When Pd2AuCu (P4/mmm) is calculated with HSE, the V/N is 15 A^3/atom.
When In2S2Se (Imm2) is calculated with MACE-MPA-0+D3(BJ) (machine-learned potential), the V/N is 27 A^3/atom.
When ZrTaV4 (F-43m) is calculated with HSE, the V/N is 15 A^3/atom.
When MgZr2Rh (P4mm) (uniaxial [110] strain of +0.5%) is calculated with GGA-PBEsol, the V/N is 19 A^3/atom.
We ran r²SCAN on BaIn2P2 (R-3m) and found that its V/N is 28 A^3/atom. As measured, BaIn2P2 (P21/m) has a volume of 26.92 Å³/atom (90 K, diffraction).
When Ca2HFCl2 (P-4m2) is calculated with TPSS, the V/N is 17 A^3/atom.
We ran MS-PBEl on Rh2ZnSi (P4/mmm) and found that its V/N is 13 A^3/atom.
When Na2SnF6 (P-31m) is calculated with r²SCAN, the V/N is 13 A^3/atom.
When Nb4C3 (C2/m) is calculated with r²SCAN, the V/N is 13 A^3/atom.
We ran DFT-LDA on Cs3TeH (Pm-3m) and found that its V/N is 36 A^3/atom.
When ScGa2 (P6/mmm) is calculated with BEEF-vdW, the V/N is 18 A^3/atom. Experimentally, ScGa2 (Imma) has a volume of 18.06 Å³/atom (diffraction).
When Mg3Al3Sb3SO2 (Cm) is calculated with GGA-PBEsol, the V/N is 22 A^3/atom.